DFT results

At the DFT (PBE) level, tetragonal LaReC (P4$_2$/mmc) shows a V/N of 19 Å³/atom.
According to DFT (r2SCAN), tetragonal Ni$_6$SnSe$_2$ (I4mm) has a V/N of 14 Å³/atom.
According to DFT (r2SCAN), hexagonal NaCu$_4$Se$_4$ (P6$_3$/mmc) has a mass density of 5.58 g/cm³, an atomisation energy per atom of 3.36 eV atom⁻¹ and an electronic DOS g(E$_F$) of 0.27 per eV per atom.
According to DFT (r2SCAN), monoclinic Ba$_2$RhIr$_2$B$_2$ (C2/m) has a bulk modulus B$_0$ of 127 GPa.
According to a learned potential, on a structure that the potential relaxed and DFT didn't, monoclinic Be$_3$Nb$_2$S$_6$ (Pm) has a volume of the MLFF-optimized structure without DFT optimization of 15.67 Å³/atom, a MLFF formation energy E$_{form}$ of the MLFF-optimised structure without DFT re-optimisation of -1.226 eV atom⁻¹ and an energy relative to competing phases from a machine-learning potential, on a geometry optimized with the potential but not with DFT of 81 meV/atom.
At the DFT (PBE) level, RbSc(SO4)2 (P-3) shows a theoretical electronic band gap of 4.6 eV.
At the DFT (r2SCAN) level, orthorhombic Li$_2$BaO$_2$ (Pnma) shows a V/N of 13 Å³/atom.
According to DFT (r2SCAN), tetragonal Th$_2$GeO$_6$ (I4$_1$/acd) has a theoretical minimum direct band gap of 5.01 eV.
At the r2SCAN+U level, monoclinic FeTiO$_3$ (Cc) shows a mass density of 4.79 g/cm³. Experimentally, FeTiO3 (ilmenite, R-3) has a density of 4.7 g/cm³ (from specific gravity).
At the DFT (r2SCAN) level, rhombohedral Zr$_2$Cu$_3$Be$_{14}$ (R32) shows a theoretical electronic band gap of 0.0 eV.
At the DFT (PBE) level, Na2Gd6C3F8 (P-3m1) shows an E$_{form}$ of -2.4 eV atom⁻¹.
At the DFT (r2SCAN) level, tetragonal BaCu$_2$O$_2$F$_2$ (I4$_1$) shows a current spin polarization along the optimal direction of 0.0 %, a maximum altermagnetic splitting ΔE$_{max}$ of 0.00 eV, a mean altermagnetic band splitting of 0.000 eV and an energy gain of the most stable altermagnetic configuration over the lowest non-altermagnetic one of -1.5 meV per magnetic atom.
According to PET-MAD, by classical dynamics at 300 K, SrTa2O6 (P4/mmm) (temperature: 1600) has a linear thermal expansion coefficient at 300 K from molecular dynamics with a universal interatomic potential of 5.4 ×10⁻⁶ K⁻¹.
At the r2SCANh level, monoclinic Li$_3$Cu$_2$O$_4$ (C2/m) shows an E$_{form}$ of -1.4 eV atom⁻¹.
At the r2SCAN+U+rVV10 level, CoO2 (Pnnm) shows a V/N of 8 Å³/atom. When CoO2 (Cm) is measured, the volume is 10.12 Å³/atom (diffraction).
At the DFT (r2SCAN) level, cubic MnN (F-43m) shows a maximum on-site magnetic moment of 2.84 μB, a saturation magnetization of 0.00 T, a magnitude of the spin polarisation P at the Fermi energy of 0.0 % and a magnetic energy difference ΔE = E$_{other}$ − E$_{FM}$ (lowest-energy other order) of -151 meV per magnetic atom. As measured, MnN (theta-MnN, tetragonally distorted NaCl type, I4/mmm) has an ordered moment of 3.3 μB (for Mn, 300 K, neutron powder diffraction).